formula & space group & system & experiment & theory & remark & result \\
\hline
Al$_3$LaSi & I4mm, no. 107 & - & - & r2SCAN+rVV10 & - & near-Fermi-level density of states (DOS, window half-width ≈ 0.4 eV) 0.423 states/eV per atom \\
Sr$_2$GeO$_4$ (strontium orthogermanate) & Fddd, no. 70 & (010) surface plane, 5.2 Å film & - & HISS & - & ionization potential 7.14 eV \\
Ag$_7$Au$_3$(100) slab & C2/m, no. 12 & 7.9 Å film & - & r2SCAN & - & E$_{vac}$ − E$_F$ 4.28 eV \\
ordered Ta$_{0.5}$Nb$_{0.5}$As & Imm2, no. 44 & neutral missing Nb atom (V$_{\mathrm{Nb}}$), under -2.4% of biaxial strain in the (001) plane ({001} on the underlying tetragonal axes), 36-atom cell & - & PBEsol & doubtful & total spin moment m$_s$ of the cell 0.189 μB; largest local magnetic moment (spin contribution) 0.012 μB \\
RbH$_2$SeI & Pmma, no. 51 & Cl at the I position (Cl$_{\mathrm{I}}$), 25% Cl & - & DD-r2SCANH & - & calculated largest spacing between adjacent energy levels near the Fermi level 6.075 eV; calculated HOMO-LUMO gap 6.075 eV \\
Co$_8$MoNbTa$_2$ & P3m1, no. 156 & neutral missing Ta atom (V$_{\mathrm{Ta}}$) (next to 12 Co, 1 Mo and 3 Nb), 36-atom cell & - & PBEsol & - & mean outward relaxation of the nearest neighbours around the defect -0.042 Å; maximum atomic displacement in the host lattice 0.306 Å \\
Pd$_5$Mn$_2$Sb & Pbam, no. 55 & - & - & HSE06 & - & near-Fermi-level density of states (DOS, window half-width ≈ 0.4 eV) 0.282 states/eV per atom; largest local magnetic moment (spin contribution) 4.477 μB \\
Al$_3$Ni$_2$IrY$_3$ & P31m, no. 157 & neutral Ni antisite on the Y site (Ni$_{\mathrm{Y}}$), 27-atom cell, from the pure elements & - & HSE06 & doubtful: it includes the strain energy of another functional's geometry & formation energy 2.16 eV \\
Pd$_2$NbZr$_3$ & P4/mmm, no. 123 & - & - & HSE06 & - & near-Fermi-level density of states (DOS, window half-width ≈ 0.2 eV) 0.856 states/eV per atom \\
Ta$_2$Se & P4/nmm, no. 129 & N at the Se position (N$_{\mathrm{Se}}$), 1 in 8 & - & rVV10 & - & ΔE$_{sub}$ -0.21 eV \\
BiSc$_3$Te$_2$ & Immm, no. 71 & - & - & r2SCAN & - & a-axis lattice constant 4.194 Å; b 5.924 Å; cell length c 12.58 Å; crystal density 6.366 g/cm3; mean nearest-neighbour distance 2.962 Å; smallest interatomic separation 2.962 Å \\
GaIn$_5$As$_2$Sb$_4$ & Pm, no. 6 & neutral missing In atom (V$_{\mathrm{In}}$) (site 2 of 5), 24-atom cell & - & LDA & - & near-Fermi-level density of states (DOS, window half-width ≈ 0.4 eV) 0.449 states/eV per atom \\
ordered W$_{0.875}$Mo$_{0.125}$ & R$\bar{3}$m, no. 166 & neutral missing W atom (V$_{\mathrm{W}}$) (site 2 of 3), 32-atom cell, Mo-rich & - & N12 & doubtful: it includes the strain energy of another functional's geometry & formation energy 3.57 eV \\
KNiCl$_3$ (potassium nickel trichloride) & C2/m, no. 12 & - & - & PBEsol & - & maximum zone-centre phonon frequency ω$_{max}$ of the modelled cell 341.4 1/cm; largest local magnetic moment (spin contribution) 1.397 μB \\
Ga$_4$Ru$_4$Ba$_3$ & I$\bar{4}$2m, no. 121 & neutral missing Ru atom (V$_{\mathrm{Ru}}$), 33-atom cell & - & r2SCAN+D3(BJ)-ATM & - & calculated HOMO-LUMO gap 0.000 eV \\
LiAgRb$_2$Te$_2$ & P$\bar{4}$m2, no. 115 & - & - & PBEsol & - & second-order elastic constant C$_{44}$ 8.56 GPa; Poisson's ratio (Voigt–Reuss–Hill average) 0.281; isotropic aggregate V$_P$ 2.812 km s⁻¹; transverse wave speed c$_T$ in a polycrystalline solid 1.553 km s⁻¹; Debye temperature Θ$_D$ from the average sound velocity 163.3 K \\
Ta4W3 & I4/mmm & neutral W vacancy (next to 4 Ta and 4 W), 35-atom cell & - & HSE06 & - & near-Fermi-level density of states (DOS, window half-width ≈ 0.4 eV) 0.749 states/eV per atom \\
Bi$_2$Te$_2$Se(010) slab & P2$_1$/m, no. 11 & 10.8 Å film & - & TM & doubtful: the cell's symmetry or starting geometry may have kept it from a lower structure & electron affinity (EA) 4.66 eV \\
Zn$_5$Hf$_4$Ca(110) slab & P4/mmm, no. 123 & 4.7 Å film & - & LDA & - & E$_{vac}$ − E$_F$ 3.33 eV \\
Pd$_9$ZrCa$_2$ & P4/mmm, no. 123 & neutral Zr antisite on the Ca site (Zr$_{\mathrm{Ca}}$), 24-atom cell, from the pure elements & - & r2SCAN & - & formation energy -1.40 eV \\
In$_2$Pd(010) slab & Fddd, no. 70 & 9.8 Å film & - & PBEsol & - & near-Fermi-level density of states (DOS, window half-width ≈ 0.2 eV) 0.383 states/eV per atom \\
PtCo$_2$ & Pnma, no. 62 & neutral missing Pt atom (V$_{\mathrm{Pt}}$), 24-atom cell, Co-rich & - & r2SCAN+rVV10 & doubtful: it includes the strain energy of another functional's geometry & formation energy 1.93 eV \\
VTi$_3$O$_6$ & Pm, no. 6 & neutral missing Ti atom (Va$_{\mathrm{Ti}}$) (site 2 of 3), 30-atom cell & - & HSE06 & doubtful & total spin moment m$_s$ of the cell 3 μB; largest local magnetic moment (spin contribution) 2.149 μB \\
FeNb$_8$(001) slab & Fmmm, no. 69 & 13.6 Å film & - & HSE06 & - & calculated band gap E$_g$ 0.00 eV \\
Ti6Pb2O & P-3m1 & In substituting for Pb, 1 in 6 & - & PBEsol & - & a-axis lattice constant 5.926 Å; cell length c 4.755 Å; mean dopant–neighbour distance over the 12 closest atoms 2.943 Å; volume change per atom -0.408 % \\
AuRb$_4$Br$_3$ & Cmmm, no. 65 & neutral Rb interstitial (Rb$_{\mathrm{i}}$), 32-atom cell & - & r2SCAN+rVV10 & - & total spin moment m$_s$ of the cell 1 μB; largest local magnetic moment (spin contribution) 0.041 μB \\
AuLaS$_2$ & Pc, no. 7 & As at the S position (As$_{\mathrm{S}}$) (next to 2 Au), 1 in 16 & - & HSE06 & - & a-axis lattice constant 4.483 Å; b 9.356 Å; cell length c 7.115 Å; mean dopant–neighbour distance over the 2 closest atoms 2.379 Å; volume change per atom 0.825 % \\
Cu$_6$Ag$_6$Ru$_3$Co & Pm, no. 6 & - & - & MACE-MPA-0 (machine-learned potential) & - & mean atomic volume 14.7 Å³ per atom \\
Ga$_6$In$_2$Se$_7$S & Cm, no. 8 & two-dimensional crystal, 2 layers & - & HISS & doubtful & electron affinity (EA) 3.61 eV \\
pyrochlore-type scandium disilicate & - & - & - & DD-RSH-CAM & - & calculated band gap E$_g$ 7.35 eV \\
ordered Ga$_{0.25}$Al$_{0.75}$Sb & Pmm2, no. 25 & neutral Sb antisite on the Al site (Sb$_{\mathrm{Al}}$) (site 2 of 2), 32-atom cell & - & PBEsol & - & calculated HOMO-LUMO gap 0.036 eV \\
Ga$_4$SrO$_7$ & C2/c, no. 15 & - & a = 13.462, b = 9.22, c = 5.708 Å (powder XRD, on the paper's own axes) & HSE06 & - & a-axis lattice constant 13.51 Å; b 9.238 Å; cell length c 5.719 Å; β angle of the conventional unit cell 105.8 deg \\